Ti4Sn (Imma), (121) surface by r²SCAN => workfunction 3.9 eV
YAu3Ga2 (Pnma), (110) surface by r²SCAN => workfunction 4.2 eV
ScHf5N5 (C2/m), (010) surface by r²SCAN => workfunction 2.7 eV
HfNb6Mo2 (C2/m), (110) surface by r²SCAN => workfunction 3.6 eV
YV6Sn6 (P6/mmm), (10-11) surface by r2SCAN+rVV10 => workfunction 4.5 eV
hexagonal FeGe (P6/mmm), (10-10) surface by r²SCAN => workfunction 4.5 eV
Th2C2Sb (C2/c), (31-1) surface by r²SCAN => workfunction 3.1 eV
Li4RuH5 (I4/m), (112) surface by PBEsol => workfunction 2.7 eV
Sc3Sn (P6_3/mmc), (20-21) surface by r²SCAN => workfunction 3.5 eV
Rh, (100) surface by r²SCAN => workfunction 5.1 eV; vs experiment: work function 5.11 eV ((100) face)
Pt5InSi (P4/mmm), (111) surface by r²SCAN => workfunction 4.9 eV
Mn3N (P6_322), (11-21) surface by r2SCAN+rVV10 => workfunction 4.2 eV